DFT results

K4Cl3Br (space group No. 47) | HSE06@PBE | computed band gap 6.02 eV
WSe2 (space group P42/mnm) | DFT (PBEsol) | computed band gap 0.00 eV; vs experiment: WSe2 (2H): band gap 1.2 eV (bulk)
CsCl-type CsI | GW (G0W0@PBE) | computed band gap 5.70 eV; vs experiment: band gap 6.4 eV (host lattice of activated phosphor)
Cs2SiF6 (space group No. 225), P = 5 GPa | DFT (PBEsol) | computed band gap 7.97 eV
Sn2SiGe3N8 (space group No. 8) | HSE06@PBE | computed band gap 2.34 eV
NbLaBa2O6 (space group No. 12), (100) plane strained biaxially by -3% | DFT (PBEsol) | computed band gap 3.21 eV
InBi2SbSe6, isolated sheet | r2SCAN meta-GGA | computed band gap 0.98 eV
CdSSe4 (space group Pmn21), +1.6% uniaxial strain along [100] | r²SCAN+rVV10 | computed band gap 0.84 eV
Nb2CN (space group No. 123), (001) plane strained biaxially by -0.5% | DFT-LDA | computed band gap 0.00 eV
1T-TaSe2 | DFT (PBEsol) | computed band gap 0.00 eV; vs experiment: TaSe2 (P63/mmc): band gap 0 eV (a metal, no gap)
ZnMgCl4 (space group No. 10) | HSE06@PBE | computed band gap 5.73 eV
WFe2Al (space group I4/mmm) | LAK | computed band gap 0.00 eV
AlRu5Ta2Ti2 (space group No. 38), +2% [001] uniaxial strain | DFT (PBEsol) | computed band gap 0.00 eV
WTi2Si2Ge4 (space group No. 5), +0.8% [010] uniaxial strain | DFT (PBEsol) | computed band gap 0.00 eV
Hf2ZrO6 (space group Immm) | HSE06 hybrid DFT | computed band gap 5.21 eV
TaRuBa2O6 (space group No. 123), (001) plane strained biaxially by +2% | HSE06 hybrid DFT | computed band gap 0.00 eV
GaAl3N4 (space group No. 156), +4.5% [1-100]/[0001] shear strain | DFT (PBE) | computed band gap 3.09 eV; vs experiment: Al0.75Ga0.25N (alloy, wurtzite, P63mc): band gap 5.25 eV (film, 300 K, deep-UV photoluminescence)
GaAlAs2 (space group No. 156) | GW (G0W0@LDA) | computed band gap 1.26 eV
Y2MgTe4 (space group No. 187), +2% biaxial strain in (0001), no Poisson relaxation | revPBE | computed band gap 1.27 eV
BaCuSnS4 (space group I4mm) | DFT (PBEsol) | computed band gap 0.00 eV
WSeTe (space group No. 186), (0001) plane strained biaxially by -0.75% | HSE06@PBE | computed band gap 1.07 eV
InGa5Te6, sheet, +2.4% biaxial strain in its plane | PBE0@PBE | computed band gap 2.64 eV
MoW2O9 (space group No. 65), (001) plane strained biaxially by +2.4% | DFT (PBE) | computed band gap 0.25 eV
Al2GaScO6 (space group No. 146) | GW (G0W0@PBE) | computed band gap 6.78 eV
ZrHfO4 (space group No. 119) | HSE06@PBE | computed band gap 6.00 eV
AlGa2InO6 (space group No. 146), -1.5% [1-100] uniaxial strain | PBE+D4 | computed band gap 2.36 eV
ZnCdSSe (space group No. 25), (100) plane strained biaxially by +2.25% | r2SCAN meta-GGA | computed band gap 1.21 eV; vs experiment: Cd0.5Zn0.5S0.5Se0.5 (wurtzite, P63mc): band gap 2.43 eV (film, 300 K, optical transmission)
AlInO3 (space group No. 146), (0001) plane strained biaxially by -1.5% | HSE06@PBE | computed band gap 4.38 eV
BiOF (space group No. 166), (0001) plane strained biaxially by -2.4% | GW (G0W0@PBE) | computed band gap 3.97 eV; vs experiment: unstrained BiOF (P4/nmm): band gap 3.6 eV (direct)
CuPtIr (space group No. 156), with the lattice vectors of CoPtCu | DFT (PBE) | computed band gap 0.00 eV
AgCl, sheet | GFN1-xTB (tight binding) | computed band gap 2.79 eV
VNbTa2Ti2C6 (space group No. 38), -3% [001] uniaxial strain | DFT (PBEsol) | computed band gap 0.00 eV